DFT results

* CaS2 [C2/c]: HSE06 theoretical minimum direct band gap 2.322 eV, Voigt–Reuss–Hill shear modulus 24.81 GPa, VRH Young's modulus 63.53 GPa, ν_VRH 0.281, longitudinal wave speed cL in a polycrystal 5.622 km/s, polycrystalline shear wave velocity 3.105 km/s
* FeSi [Pm-3m], -1% biaxial strain in the (111) plane: PBEsol (remark: without LO-TO splitting) highest-frequency Γ mode without LO–TO splitting 350 cm⁻¹ [experimental value: unstrained FeSi (cubic B20, P213): highest zone-centre phonon 454 cm⁻¹ (single crystal, 4 K, far-infrared reflectivity)]
* H6 Na2 O6 Pt1 [P-3, No. 147]: SCAN+rVV10 E_form -1.28 eV per atom
* Co1 Pd2 Pt2 [I4mm, No. 107]: EAM (force field) lowest q = 0 optical phonon frequency ν_opt (minus sign if imaginary) 68.95 cm⁻¹
* Cs1 In2 K1 O2 [Cm, No. 8], strained +1.2% in shear between [001] and [010]: PET-OMat-S (machine-learned potential) (remark: without LO-TO splitting) highest-frequency Γ mode without LO–TO splitting 362 cm⁻¹
* CdSc2ZrO [P4/mmm], on the lattice of MgSc2ZrO: r2SCAN density of states N(E) averaged over approximately EF ± 0.2 eV 0.577 states/eV per atom, direction-averaged Drude plasma frequency 3.451 eV, unscreened plasma energy in the basal plane 3.148 eV, free-carrier plasma energy in the c direction 3.988 eV, ⟨ρλ⟩ (orientational average) 16.19 10⁻¹⁶ Ω m², ρλ figure of merit for basal-plane transport 18.57 10⁻¹⁶ Ω m²
* Fe2 Hf1 Pd9 [P-3m1, No. 164]: MACE-MPA-0 (machine-learned potential) (remark: not the ground state) E_form -0.35 eV per atom
* Be1 I4 Zn1 [I222, No. 23]: rVV10 harmonic average of the effective mass of holes over crystal directions 0.609 mₑ, Voigt–Reuss–Hill shear modulus 5.47 GPa, VRH Young's modulus 14.25 GPa, ν_VRH 0.302
* chalcopyrite CdSnP2 [I-42d, No. 122], strained +1.5% in shear between [110] and [001]: PBEsol lowest q = 0 optical phonon frequency ν_opt (minus sign if imaginary) 56.21 cm⁻¹
* Mg1 S2 Se2 Te2 Zn5 [C2, No. 5]: mBEEF average electron effective mass 0.17 mₑ
* Al1 In1 N4 Sc2 [P4mm, No. 99]: PBEsol (remark: doubtful: two programs disagree under PBEsol) lowest q = 0 optical phonon frequency ν_opt (minus sign if imaginary) -74.68 cm⁻¹
* Al2 As1 In5 Sb6 [R3m, No. 160]: HSE06 theoretical E_gap 0.19 eV
* La2YHf [Pmmm]: PBEsol density of states N(E) averaged over approximately EF ± 0.2 eV 1.208 states/eV per atom, Fermi-surface average of vF 3.294 10⁵ m/s, Voigt–Reuss–Hill shear modulus 25.86 GPa, VRH Young's modulus 64.80 GPa, direction-averaged Drude plasma frequency 4.250 eV, ⟨ρλ⟩ (orientational average) 11.75 10⁻¹⁶ Ω m²
* Sn5 Sr1 Te6 [C2/m, No. 12]: r2SCAN theoretical minimum direct band gap 0.585 eV
* Ge1 O2 Si1 Sr6 [Imm2, No. 44]: MACE-MPA-0+D3(BJ) (machine-learned potential) compression modulus 56 GPa
* Al3 Co4 Mo1 [P4/mmm, No. 123]: vdW-DF-cx density of states N(E) averaged over approximately EF ± 0.2 eV 0.520 states/eV per atom, spin polarization near the Fermi level 55.20 %, maximum site-projected spin moment 0.718 Bohr magnetons
* Ag1 C1 N1 O1 [P2_1/m, No. 11], [100] axis strained uniaxially by -3%: HSE06+D3 theoretical E_gap 4.44 eV
* N1 Y3 [R-3c, No. 167]: r2SCAN electron-phonon resistivity at 300 K 85.6 micro-ohm cm
* Cd3 Ga1 La4 [R-3m, No. 166], at the lattice parameters of La4Zn3Ga: HSEsol+SOC theoretical E_gap 0.00 eV
* Al2WO6 [P-31m], -1.2% biaxial strain in the (0001) plane: r2SCAN (remark: without LO-TO splitting) highest-frequency Γ mode without LO–TO splitting 895 cm⁻¹
* BeZn2S3 [Imm2], at 9 GPa: LDA static dielectric constant ε0 7.9
* Ca1 In2 Te4 [I4/m, No. 87]: PBEsol elastic modulus C13 5.85 GPa, elastic modulus C33 48.00 GPa, elastic modulus C44 6.58 GPa, ν_VRH 0.254, longitudinal wave speed cL in a polycrystal 2.381 km/s, polycrystalline shear wave velocity 1.369 km/s
* Nb5VMo2 [C2], -4.5% uniaxial strain along [100], other dimensions held: PBEsol (remark: without LO-TO splitting) highest-frequency Γ mode without LO–TO splitting 275 cm⁻¹
* Ag1 Ba1 Ca2 [P4/mmm, No. 123]: MACE-MPA-0 (machine-learned potential) E_form -0.14 eV per atom